Calculated properties

* In2SeS (P63mc, #186): r²SCAN+D3(BJ) volume per atom 28.0 Å3/atom
* LiCaCoH6 (F-43m): DFT-HSE06 volume per atom 8.5 Å3/atom
* ZnHg5Te6 (P31m): MACE-MPA-0+D3(BJ) (machine-learned potential) volume per atom 34.0 Å3/atom
* AgAuInAlTe4 (C2, #5): DFT-HSE06 volume per atom 32.0 Å3/atom
* YGaCu2O4 (Imm2, #44): DFT-r2SCAN volume per atom 13.2 Å3/atom
* CoAuSn4 (P4/mmm): BLYP volume per atom 25.0 Å3/atom
* La3NiBi (R-3m): DFT-r2SCAN volume per atom 31.9 Å3/atom
* MnO2 (I4/m, #87): PET-OMat-S (machine-learned potential) (remark: not the ground state) volume per atom 11.9 Å3/atom; vs experiment: volume = 11.43 Å³/atom (diffraction)
* Co6BSi2 (P-62m, #189): DFT (LDA) (remark: doubtful) volume per atom 9.5 Å3/atom
* NbO2 (P21/c): DFT-r2SCAN volume per atom 11.7 Å3/atom; vs experiment: NbO2 (I41/a): volume = 11.68 Å³/atom (diffraction)
* SrCaZr2N4 (Imma): HSE03+SOC volume per atom 13.8 Å3/atom
* HfPd6In (P4/mmm, #123): DFT-PBEsol volume per atom 15.6 Å3/atom